Calculated properties

With PBE, we obtain for BiCdCl₃Mg₂ [P4/mmm] a shear modulus (Hill average) of 21.26 GPa, a Young's modulus (Hill average) of 54.15 GPa, an elastic constant C11 of 72.58 GPa, an elastic constant C12 of 18.02 GPa, an elastic constant C13 of 22.80 GPa and an elastic constant C33 of 88.22 GPa.
With PBEsol, we obtain for wurtzite gallium nitride a shear modulus (Hill average) of 108.2 GPa, a Young's modulus (Hill average) of 272.5 GPa, an elastic constant C11 of 345.9 GPa, an elastic constant C12 of 127.2 GPa and an elastic constant C13 of 91.64 GPa. In experiments on it, the shear modulus is 121 GPa (hexagonal, Voigt average of measured single-crystal stiffnesses), the Young's modulus is 295 GPa (nanoindentation), the C11 is 390 GPa (single crystal, 300 K), the C12 is 143 GPa (wurtzite) and the C13 is 110 GPa (wurtzite, 298 K).
Calculations on CSi₃ [P-4m2] with MACE-MPA-0 (machine-learned potential) (remark: doubtful: it relaxed to a cell whose proportions differ from the given one's by over 8%) yield a shear modulus (Hill average) of 48.41 GPa, a Young's modulus (Hill average) of 126.7 GPa, an elastic constant C11 of 167.6 GPa, an elastic constant C12 of 61.08 GPa, an elastic constant C13 of 91.22 GPa and an elastic constant C33 of 177.1 GPa.
With PET-OMat-S (machine-learned potential), we obtain for Ru2Co3Si10 [R-3m] a shear modulus (Hill average) of 54.29 GPa, a Young's modulus (Hill average) of 145.9 GPa, an elastic constant C11 of 211.6 GPa, an elastic constant C12 of 112.5 GPa, an elastic constant C13 of 125.5 GPa and an elastic constant C33 of 258.1 GPa.
With PBEsol, we obtain for niobium nitride (NbN) [I4₁md] a shear modulus (Hill average) of 249.8 GPa, a Young's modulus (Hill average) of 601.6 GPa, an elastic constant C11 of 733.2 GPa, an elastic constant C12 of 158.0 GPa and an elastic constant C13 of 154.4 GPa. As measured, NbN (hexagonal) has a Young's modulus of 480 GPa. As measured, NbN (phase not stated) has a shear modulus of 156 GPa (isotropic average).
With MACE-MPA-0+D3(BJ) (machine-learned potential), we obtain for MgPbO2 [P4mm] a shear modulus (Hill average) of 20.82 GPa, a Young's modulus (Hill average) of 54.30 GPa, an elastic constant C11 of 125.2 GPa, an elastic constant C12 of 92.03 GPa, an elastic constant C13 of 20.16 GPa and an elastic constant C33 of 33.05 GPa.
Calculations on NaLiTa2O6 [R3] with MACE-MPA-0 (machine-learned potential) yield a shear modulus (Hill average) of 70.69 GPa, a Young's modulus (Hill average) of 172.7 GPa, an elastic constant C11 of 200.6 GPa, an elastic constant C12 of 41.03 GPa, an elastic constant C13 of 60.81 GPa and an elastic constant C33 of 206.4 GPa.
Calculations on α-PbO2-type tin dioxide [Pbcn] with optB88-vdW yield a shear modulus (Hill average) of 67.15 GPa, a Young's modulus (Hill average) of 175.7 GPa, a Poisson's ratio (Hill average) of 0.308, a longitudinal speed of sound in a polycrystal of 6.055 km/s and a transverse speed of sound in a polycrystal of 3.187 km/s. In experiments on SnO2 (P42/mnm), the shear modulus is 101.8 GPa (single crystal, average of measured elastic constants), the Young's modulus is 263 GPa (298 K) and the Poisson's ratio is 0.29 (single crystal, Voigt-Reuss-Hill average of ultrasonic elastic constants). In experiments on SnO2 (cassiterite, P42/mnm), the transverse speed of sound is 3.4 km/s (mean value for mineral). In experiments on SnO2 (rutile, P42/mnm), the longitudinal speed of sound is 7.062 km/s (298 K, Hill average from single-crystal constants, ultrasonic pulse).
With MACE-MPA-0 (machine-learned potential), we obtain for Al₂HfO₆Sn [P4/mmm] a shear modulus (Hill average) of 113.5 GPa, a Young's modulus (Hill average) of 284.6 GPa, an elastic constant C11 of 314.9 GPa, an elastic constant C12 of 145.9 GPa, an elastic constant C13 of 123.5 GPa and an elastic constant C33 of 314.7 GPa.
With SevenNet-l3i5 (machine-learned potential), we obtain for CN₅Ta₇W [Amm2] a shear modulus (Hill average) of 88.75 GPa, a Young's modulus (Hill average) of 241.8 GPa, a Poisson's ratio (Hill average) of 0.362, a longitudinal speed of sound in a polycrystal of 5.202 km/s, a transverse speed of sound in a polycrystal of 2.419 km/s and an elastic Debye temperature of 354.4 K.
Calculations on Ba₂O₅Te [C2/c] with SevenNet-0 (machine-learned potential) yield a shear modulus (Hill average) of 30.54 GPa, a Young's modulus (Hill average) of 81.06 GPa, a Poisson's ratio (Hill average) of 0.327, a longitudinal speed of sound in a polycrystal of 4.446 km/s, a transverse speed of sound in a polycrystal of 2.254 km/s and an elastic Debye temperature of 294.6 K.
Calculations on ordered Si₀.₅Ge₀.₅ [Imm2] with Tersoff (force field) yield a shear modulus (Hill average) of 55.61 GPa, a Young's modulus (Hill average) of 137.3 GPa, a Poisson's ratio (Hill average) of 0.235, a Vickers hardness (empirical estimate) of 8.397 GPa, a longitudinal speed of sound in a polycrystal of 6.388 km/s and a transverse speed of sound in a polycrystal of 3.761 km/s.
With SevenNet-0 (machine-learned potential), we obtain for TaNbC2 [Imma] a shear modulus (Hill average) of 133.3 GPa, a Young's modulus (Hill average) of 349.2 GPa, a highest zone-centre vibration of the computed cell of 662.2 cm⁻¹, an energy relative to the R-3m order of -0.270 meV/atom, a Poisson's ratio (Hill average) of 0.310 and a longitudinal speed of sound in a polycrystal of 6.660 km/s.
With MACE-MPA-0 (machine-learned potential), we obtain for ordered Hf₀.₅Ti₀.₅S₂ [P2₁/m] a shear modulus (Hill average) of 31.46 GPa, a Young's modulus (Hill average) of 82.48 GPa, a Poisson's ratio (Hill average) of 0.311, a longitudinal speed of sound in a polycrystal of 4.725 km/s, a transverse speed of sound in a polycrystal of 2.477 km/s and an elastic Debye temperature of 308.4 K.
Calculations on LaCuTa2O7 [I-4m2] with SevenNet-l3i5 (machine-learned potential) yield a shear modulus (Hill average) of 54.13 GPa, a Young's modulus (Hill average) of 140.2 GPa, an elastic constant C11 of 291.8 GPa, an elastic constant C12 of 43.33 GPa, an elastic constant C13 of 77.88 GPa and an elastic constant C33 of 117.8 GPa.
With PET-OMat-S (machine-learned potential), we obtain for C15 Bi₂Cs a shear modulus (Hill average) of 13.58 GPa, a Young's modulus (Hill average) of 35.46 GPa, an elastic constant C11 of 50.79 GPa, an elastic constant C12 of 20.10 GPa, an elastic constant C44 of 12.52 GPa and a Poisson's ratio (Hill average) of 0.305.
With PBEsol, we obtain for HgKNaTe₂ [P-4m2] (remark: doubtful) a shear modulus (Hill average) of 3.09 GPa, a Young's modulus (Hill average) of 8.88 GPa, an elastic constant C11 of 27.45 GPa, an elastic constant C12 of 23.11 GPa, an elastic constant C13 of 20.42 GPa and an elastic constant C33 of 32.17 GPa.
Calculations on omeiite (As₂Os) [Pnnm] with PBE yield a shear modulus (Hill average) of 119.1 GPa and a Young's modulus (Hill average) of 287.4 GPa.
Calculations on CsCdBr3 [Pm-3m] (on the lattice of CsPbBr3) with PBEsol yield a shear modulus (Hill average) of 6.42 GPa, a Young's modulus (Hill average) of 15.40 GPa, an elastic constant C11 of 15.23 GPa, an elastic constant C12 of 5.16 GPa and an elastic constant C44 of 7.56 GPa. Experiment gives unstrained CsCdBr3 (P63/mmc) a shear modulus of 4.5 GPa (single crystal, G44=G55, approximate).
With MACE-MPA-0 (machine-learned potential), we obtain for CrMo₂N₄W [P3m1] a shear modulus (Hill average) of 186.1 GPa, a Young's modulus (Hill average) of 484.9 GPa, an elastic constant C11 of 621.1 GPa, an elastic constant C12 of 286.9 GPa, an elastic constant C13 of 271.6 GPa and an elastic constant C33 of 798.8 GPa.
Calculations on InMnF3 [R3m] with PBEsol yield a shear modulus (Hill average) of 18.84 GPa, a Young's modulus (Hill average) of 51.42 GPa, an elastic constant C11 of 92.38 GPa, an elastic constant C12 of 55.77 GPa, an elastic constant C13 of 51.65 GPa and an elastic constant C33 of 73.90 GPa.
Calculations on vanadium carbide (VC) [Fm-3m] (with the lattice vectors of TaC) with SevenNet-l3i5 (machine-learned potential) yield a shear modulus (Hill average) of 86.27 GPa, a Young's modulus (Hill average) of 193.2 GPa, an elastic constant C11 of 188.1 GPa, an elastic constant C12 of 32.98 GPa, an elastic constant C44 of 92.64 GPa and a Poisson's ratio (Hill average) of 0.120. Experiment gives unstrained VC (Fm-3m) a shear modulus of 157 GPa (298 K) and a Young's modulus of 434 GPa (ceramic, 298 K, self-bonded sintered compact). Experiment gives unstrained VC (cubic, Fm-3m) a Poisson's ratio of 0.22.
Calculations on α-tungsten trioxide [P4/nmm] with r2SCAN yield a shear modulus (Hill average) of 97.57 GPa, a Young's modulus (Hill average) of 244.5 GPa, an energy relative to the P4/ncc structure of 4.57 meV/atom, a Poisson's ratio (Hill average) of 0.253 and a longitudinal speed of sound in a polycrystal of 6.537 km/s.
Calculations on WMoAl10 [P312] with EAM (force field) yield a shear modulus (Hill average) of 20.85 GPa, a Young's modulus (Hill average) of 56.84 GPa, an elastic constant C11 of 107.4 GPa, an elastic constant C12 of 60.88 GPa, an elastic constant C13 of 45.22 GPa and an elastic constant C33 of 106.9 GPa.